First-principles data

| crystal | space group | observed | theory | remark | calculated band-gap energy [eV] |
|---|---|---|---|---|---|
| CeMn2GaO6 (cerium manganese gallium oxide) | R3 | - | r2SCAN+U | - | 0.09 |
| K3ReO2(CN)4 | P-1 | - | HSE06 | - | 3.93 |
| tri-alpha-PbO2-type zinc tantalate | - | band gap 4.36 eV | HSE06 | - | 4.69 |
| Ag4Au3Ga | Immm | - | r2SCAN | - | 0.00 |
| TlNiIrCl6 (thallium nickel iridium chloride) | P312 | - | HSE06 | - | 3.34 |
| LaCoZn intermetallic | P-62m | - | r2SCAN | - | 0.00 |
| Rb2SrMnI6 (rubidium strontium manganese iodide) | R-3 | - | HSE06 | - | 4.35 |
| Li2Mo(PO4)2 | Cc | - | HSE06 | - | 1.90 |
| Y6As5S | C2/m | - | r2SCAN | - | 0.00 |
| Pd2CuSi4 | R-3m | - | r2SCAN | - | 0.00 |
| Fe2VS4 | P-1 | - | HSE06 | - | 0.71 |
| GaSb2O6 | P42/mnm | - | r2SCAN | - | 0.00 |
| C8H20Cl4MoO2 | P21/c | - | HSE06 | - | 1.83 |
| RbCaInBr6 (rubidium calcium indium bromide) | P-31c | - | HSE06 | - | 4.12 |
| NaBH4 | P42/nmc | - | HSE06 | - | 7.62 |
| HoScO3 | Pnma | HoScO3 (Pnma): band gap 5.95 eV (film, ellipsometry) | HSE06 | 4f levels left out | 6.39 |
| Ag2TiGeO5 | Cmc21 | - | HSE06 | - | 2.47 |
| La2RuSi (lanthanum ruthenium silicide) | Amm2 | - | HSE06 | - | 0.00 |
| Tl5NbS4Cl2 | Amm2 | - | HSE06 | - | 2.42 |
| SrGdAl3O7 melilite | Cmm2 | - | HSE06 | - | 5.95 |
| K5(CN2)3 | Im-3m | - | r2SCAN | - | 0.00 |
| KPdU2S4 (potassium palladium uranium sulfide) | Cmcm | - | HSE06 | - | 0.55 |
| thorium disulfide | Fm-3m | - | r2SCAN | - | 2.93 |
| C12H11N5O | P21 | - | HSE06 | - | 3.37 |
| Ba2EuI6 (barium europium iodide) | P-62m | - | r2SCAN+rVV10 | - | 0.78 |
| AuIrS2 (gold iridium sulfide) | C2/c | - | HSE06 | - | 1.43 |
| EuMgPb intermetallic | Pnma | - | r2SCAN | - | 0.00 |
| Mg2CuAuSb2 (magnesium copper gold antimonide) | Pm | - | HSE06 | - | 0.00 |
| Ce2BeSiC | P21/m | - | r2SCAN | - | 0.00 |
| KYS2 (potassium yttrium sulfide) | R-3m | KYS2 (R-3m): band gap 4.01 eV (doped, band edge in photoluminescence excitation) | HSE06 | - | 3.28 |
| CsRbTl2Br8 | I-4 | - | r2SCAN+rVV10 | - | 2.22 |
| LiCaP (lithium calcium phosphide) | Pnma | - | HSE06 | - | 2.03 |